Calculated properties

Task: estimate the BEEF-vdW result for Cd2Zn2S3Se (Cmm2, No. 35) (remark: without LO-TO splitting).
Answer: highest phonon wavenumber at q = 0 (without LO–TO splitting) 275 cm^-1

Q: What does GGA-PBEsol give for Ba2CrVSO5 (I4mm, No. 107) (remark: not the ground state; without LO-TO splitting)?
A: The highest phonon wavenumber at q = 0 (without LO–TO splitting) is 578 cm^-1.

Task: estimate the SevenNet-l3i5 (machine-learned potential) result for NbMo2 (Fd-3m) (remark: without LO-TO splitting).
Answer: highest phonon wavenumber at q = 0 (without LO–TO splitting) 241 cm^-1

Q: What does r²SCAN give for PtAlGe (F-43m, No. 216) (remark: without LO-TO splitting)?
A: The highest phonon wavenumber at q = 0 (without LO–TO splitting) is 255 cm^-1.

Q: What does GGA-PBEsol give for NiWS4 (P2/c) (remark: without LO-TO splitting)?
A: The highest phonon wavenumber at q = 0 (without LO–TO splitting) is 441 cm^-1.

Experimentally, Sb2Te (P-3m1) has a highest zone-centre phonon of 162 cm⁻¹ (film, Raman at room temperature).
Task: estimate the rVV10 result for hexagonal Sb2Te (+1.5% biaxial strain in the (10-10) plane) (remark: without LO-TO splitting).
Answer: highest phonon wavenumber at q = 0 (without LO–TO splitting) 162 cm^-1

Task: estimate the HSE result for Ni2CuZn4 (I4/mmm, No. 139) (remark: without LO-TO splitting).
Answer: highest phonon wavenumber at q = 0 (without LO–TO splitting) 260 cm^-1

Q: What does PET-MAD-S 1.6 (machine-learned potential) give for CdHg3ZnS5 (Imm2, No. 44) (at 2 GPa) (remark: without LO-TO splitting)?
A: The highest phonon wavenumber at q = 0 (without LO–TO splitting) is 298 cm^-1.

Q: What does HSE give for NiZrF6 (Fm-3m, No. 225) (+1.5% biaxial strain in the (001) plane) (remark: without LO-TO splitting)?
A: The highest phonon wavenumber at q = 0 (without LO–TO splitting) is 649 cm^-1.

Q: What does DFT-LDA give for ordered PbSe0.8Te0.2 (C2/m, No. 12) (remark: without LO-TO splitting)?
A: The highest phonon wavenumber at q = 0 (without LO–TO splitting) is 138 cm^-1.

Task: estimate the GGA-PBEsol result for BaTa2O6 (C2/m, No. 12) (remark: without LO-TO splitting).
Answer: highest phonon wavenumber at q = 0 (without LO–TO splitting) 835 cm^-1

Task: estimate the PET-MAD-S 1.6 (machine-learned potential) result for Ba6Sr2MgCa3 (Imm2, No. 44) (+1.5% uniaxial strain along [100]) (remark: without LO-TO splitting).
Answer: highest phonon wavenumber at q = 0 (without LO–TO splitting) 125 cm^-1

Task: estimate the MACE-MPA-0 (machine-learned potential) result for Ti4NO (P2/m, No. 10) (remark: without LO-TO splitting).
Answer: highest phonon wavenumber at q = 0 (without LO–TO splitting) 458 cm^-1

Task: estimate the GGA-PBEsol result for Bi2O2Te (I4/mmm, No. 139) (-0.8% biaxial strain in the (001) plane) (remark: without LO-TO splitting).
Answer: highest phonon wavenumber at q = 0 (without LO–TO splitting) 404 cm^-1

Task: estimate the r²SCAN result for ordered Cs0.2Rb0.8Cl (Immm, No. 71) (remark: without LO-TO splitting).
Answer: highest phonon wavenumber at q = 0 (without LO–TO splitting) 152 cm^-1

Q: What does GGA-PBEsol give for MgGa2Se4 (Fd-3m) (remark: without LO-TO splitting)?
A: The highest phonon wavenumber at q = 0 (without LO–TO splitting) is 282 cm^-1.

Task: estimate the r²SCAN result for ordered Sr0.8Ba0.2S (I4/mmm, No. 139) (remark: without LO-TO splitting).
Answer: highest phonon wavenumber at q = 0 (without LO–TO splitting) 267 cm^-1

Task: estimate the PET-OMAD-S (machine-learned potential) result for Ba2CdIn (Fm-3m) (on the lattice of Ba2ZnIn) (remark: without LO-TO splitting).
Answer: highest phonon wavenumber at q = 0 (without LO–TO splitting) 97 cm^-1

Task: estimate the r²SCAN result for Sr2Fe2OSe2F2 (I4/mmm) (at 4 GPa) (remark: without LO-TO splitting).
Answer: highest phonon wavenumber at q = 0 (without LO–TO splitting) 488 cm^-1

Q: What does PET-OMat-S (machine-learned potential) give for Ni2P (Fm-3m, No. 225) (remark: without LO-TO splitting)?
A: The highest phonon wavenumber at q = 0 (without LO–TO splitting) is 351 cm^-1.

Q: What does GGA-PBEsol give for BaSr8As6 (R-3) (remark: without LO-TO splitting)?
A: The highest phonon wavenumber at q = 0 (without LO–TO splitting) is 159 cm^-1.

Task: estimate the PET-OMAD-S (machine-learned potential) result for Pd2Au2Zn (I4/mmm, No. 139) (remark: without LO-TO splitting).
Answer: highest phonon wavenumber at q = 0 (without LO–TO splitting) 219 cm^-1

Q: What does GGA-PBEsol give for Ba3Ti2S6 (I4/mmm, No. 139) (+0.5% biaxial strain in the (001) plane) (remark: without LO-TO splitting)?
A: The highest phonon wavenumber at q = 0 (without LO–TO splitting) is 390 cm^-1.

Q: What does PET-OMat-S+D3(BJ) (machine-learned potential) give for Cu2CaGeTe4 (I-42m, No. 121) (remark: without LO-TO splitting)?
A: The highest phonon wavenumber at q = 0 (without LO–TO splitting) is 233 cm^-1.

Task: estimate the GGA-PBEsol result for Ba2Sb2S5 (P2_1/c, No. 14) (remark: without LO-TO splitting).
Answer: highest phonon wavenumber at q = 0 (without LO–TO splitting) 351 cm^-1

Task: estimate the PET-OMat-S (machine-learned potential) result for CsKLiP (R3m, No. 160) (remark: without LO-TO splitting).
Answer: highest phonon wavenumber at q = 0 (without LO–TO splitting) 300 cm^-1

Task: estimate the GGA-PBEsol result for alpha-ThSi2-type LaGe2 (remark: without LO-TO splitting).
Answer: highest phonon wavenumber at q = 0 (without LO–TO splitting) 219 cm^-1

Q: What does MACE-MPA-0 (machine-learned potential) give for NiAu4Ag (P4/mmm, No. 123) (+3% shear strain between [100] and [001]) (remark: without LO-TO splitting)?
A: The highest phonon wavenumber at q = 0 (without LO–TO splitting) is 180 cm^-1.

Task: estimate the SevenNet-l3i5 (machine-learned potential) result for Hf2ZrNbN4 (Pmmm, No. 47) (remark: without LO-TO splitting).
Answer: highest phonon wavenumber at q = 0 (without LO–TO splitting) 531 cm^-1

Task: estimate the r²SCAN result for RuPtO4 (Cmmm) (at 2 GPa) (remark: without LO-TO splitting).
Answer: highest phonon wavenumber at q = 0 (without LO–TO splitting) 745 cm^-1

Q: What does HSE give for SrIrCoSi2 (I-4m2) (remark: without LO-TO splitting)?
A: The highest phonon wavenumber at q = 0 (without LO–TO splitting) is 422 cm^-1.

Q: What does vdW-DF2 give for Y3GaN (Pm-3m) (remark: without LO-TO splitting)?
A: The highest phonon wavenumber at q = 0 (without LO–TO splitting) is 398 cm^-1.